{"formula": "orthorhombic Al2Ga2SbAs3", "sg": "Pmm2, no. 25", "xc": "GFN1-xTB (tight binding)", "remark": "without LO-TO splitting", "highest zone-center phonon frequency [cm⁻¹]": 360}
{"formula": "monoclinic Al2S2ClBr", "sg": "Cm, no. 8", "case": "+2.4% isotropic strain within the (010) plane", "xc": "HSE06+D3", "remark": "without LO-TO splitting", "highest zone-center phonon frequency [cm⁻¹]": 575}
{"formula": "cubic Mg2NiAu", "sg": "Fm-3m, no. 225", "xc": "PBEsol", "remark": "without LO-TO splitting", "highest zone-center phonon frequency [cm⁻¹]": 295}
{"formula": "cubic Ra2LaOsO6", "sg": "Fm-3m, no. 225", "xc": "r²SCAN", "remark": "not the ground state; without LO-TO splitting", "highest zone-center phonon frequency [cm⁻¹]": 763}
{"formula": "zinc-blende mercury(II) selenide", "case": "+1% isotropic strain within the (110) plane", "xc": "Stillinger-Weber (force field)", "remark": "without LO-TO splitting", "highest zone-center phonon frequency [cm⁻¹]": 215, "experiment": "unstrained HgSe (F-43m): highest zone-centre phonon 133 cm⁻¹ (90 K, Raman scattering)"}
{"formula": "V2TiMoSi4", "sg": "Pm", "xc": "MACE-MPA-0 (machine-learned potential)", "remark": "without LO-TO splitting", "highest zone-center phonon frequency [cm⁻¹]": 414}
{"formula": "trigonal FrRbAg2Te2", "sg": "P-3m1, no. 164", "xc": "PBEsol", "remark": "without LO-TO splitting", "highest zone-center phonon frequency [cm⁻¹]": 140}
{"formula": "monoclinic Al2B2PAs3", "sg": "Cm, no. 8", "xc": "MACE-MPA-0 (machine-learned potential)", "remark": "without LO-TO splitting", "highest zone-center phonon frequency [cm⁻¹]": 432}
{"formula": "cubic In4LaY", "sg": "F-43m, no. 216", "xc": "WC", "remark": "without LO-TO splitting", "highest zone-center phonon frequency [cm⁻¹]": 209}
{"formula": "monoclinic zinc molybdenum oxide (ZnMoO4)", "sg": "P2/c, no. 13", "case": "ε = +3% along [001], all other strain components zero", "xc": "LC-ωPBE", "remark": "without LO-TO splitting", "highest zone-center phonon frequency [cm⁻¹]": 957, "experiment": "unstrained ZnMoO4 (P2/c): highest zone-centre phonon 878 cm⁻¹ (powder, FT-Raman)"}
{"formula": "monoclinic Cd5MgS6", "sg": "C2/m, no. 12", "xc": "r²SCAN", "remark": "without LO-TO splitting", "highest zone-center phonon frequency [cm⁻¹]": 285}
{"formula": "monoclinic Au2Br3Cl", "sg": "Pm, no. 6", "case": "under 8 GPa pressure", "xc": "r²SCAN+D3(BJ)", "remark": "without LO-TO splitting", "highest zone-center phonon frequency [cm⁻¹]": 259}
{"formula": "trigonal Sc2YN3", "sg": "P-3m1, no. 164", "xc": "PET-OMAD-S (machine-learned potential)", "remark": "without LO-TO splitting", "highest zone-center phonon frequency [cm⁻¹]": 633}
{"formula": "monoclinic AlB2N3", "sg": "Cm, no. 8", "xc": "r²SCAN+rVV10", "remark": "without LO-TO splitting", "highest zone-center phonon frequency [cm⁻¹]": 1319}
{"formula": "Sr3CaSe8", "sg": "P2", "xc": "PET-MAD-S 1.6+D3(BJ) (machine-learned potential)", "remark": "without LO-TO splitting", "highest zone-center phonon frequency [cm⁻¹]": 256}
{"formula": "VMoP2", "sg": "Imm2", "xc": "PBEsol", "remark": "without LO-TO splitting", "highest zone-center phonon frequency [cm⁻¹]": 427}
{"formula": "rhombohedral graphite (carbon)", "case": "under 1 GPa pressure", "xc": "r²SCAN+rVV10", "remark": "without LO-TO splitting", "highest zone-center phonon frequency [cm⁻¹]": 1597, "experiment": "C (diamond, Fd-3m) at ambient pressure: highest zone-centre phonon 1332 cm⁻¹ (single crystal, Raman)"}
{"formula": "orthorhombic Bi4Se3O4", "sg": "Amm2, no. 38", "xc": "SevenNet-0 (machine-learned potential)", "remark": "without LO-TO splitting", "highest zone-center phonon frequency [cm⁻¹]": 374}
{"formula": "rhombohedral GeSi8C", "sg": "R3m, no. 160", "case": "+1.5% biaxial strain parallel to (10-10), zero out-of-plane strain", "xc": "r²SCAN", "remark": "without LO-TO splitting", "highest zone-center phonon frequency [cm⁻¹]": 717}
{"formula": "ZrSHCl", "sg": "R3m", "case": "+1.2% uniaxial strain along [1-100]", "xc": "r²SCAN+D3(BJ)", "remark": "without LO-TO splitting", "highest zone-center phonon frequency [cm⁻¹]": 1345}
{"formula": "BaSrAsSbO6", "sg": "Cm", "xc": "PBEsol", "remark": "without LO-TO splitting", "highest zone-center phonon frequency [cm⁻¹]": 604}
{"formula": "cubic MgPdAgIn", "sg": "F-43m, no. 216", "xc": "HSE06", "remark": "without LO-TO splitting", "highest zone-center phonon frequency [cm⁻¹]": 223}
{"formula": "CaWO4", "sg": "I41/a", "xc": "r²SCAN", "remark": "without LO-TO splitting", "highest zone-center phonon frequency [cm⁻¹]": 925, "experiment": "highest zone-centre phonon 912 cm⁻¹ (scheelite, quoted from earlier observation)"}
{"formula": "orthorhombic GaAl3AsSb3", "sg": "Amm2, no. 38", "case": "under 4 GPa pressure", "xc": "N12", "remark": "without LO-TO splitting", "highest zone-center phonon frequency [cm⁻¹]": 378}
{"formula": "monoclinic HfTiSe2Te2", "sg": "P2/m, no. 10", "xc": "rVV10", "remark": "without LO-TO splitting", "highest zone-center phonon frequency [cm⁻¹]": 231}
{"formula": "monoclinic LaLuSi2O7", "sg": "C2, no. 5", "xc": "MACE-MPA-0 (machine-learned potential)", "remark": "without LO-TO splitting", "highest zone-center phonon frequency [cm⁻¹]": 967}
{"formula": "PdIn2", "sg": "I4/mcm", "xc": "HSE12", "remark": "doubtful: differences from other cells or methods may come from unequal k-meshes, smearings or other settings; without LO-TO splitting", "highest zone-center phonon frequency [cm⁻¹]": 194}
{"formula": "Ti", "sg": "P6/mmm", "xc": "PET-MAD-S 1.6 (machine-learned potential)", "remark": "without LO-TO splitting", "highest zone-center phonon frequency [cm⁻¹]": 217}
{"formula": "orthorhombic Ag2CdGeSe2Te2", "sg": "Fmm2, no. 42", "xc": "MACE-MPA-0 (machine-learned potential)", "remark": "without LO-TO splitting", "highest zone-center phonon frequency [cm⁻¹]": 205}
{"formula": "cinnabar-type mercury monoxide", "case": "+1.5% isotropic strain within the (11-20) plane", "xc": "r²SCAN+D3(BJ)", "remark": "without LO-TO splitting", "highest zone-center phonon frequency [cm⁻¹]": 600}
{"formula": "orthorhombic CdZn3S4", "sg": "Amm2, no. 38", "case": "-1.6% isotropic strain within the (001) plane", "xc": "r²SCAN", "remark": "without LO-TO splitting", "highest zone-center phonon frequency [cm⁻¹]": 340}
{"formula": "rhombohedral Hg3ZnSTe3", "sg": "R3m, no. 160", "xc": "Stillinger-Weber (force field)", "remark": "without LO-TO splitting", "highest zone-center phonon frequency [cm⁻¹]": 323}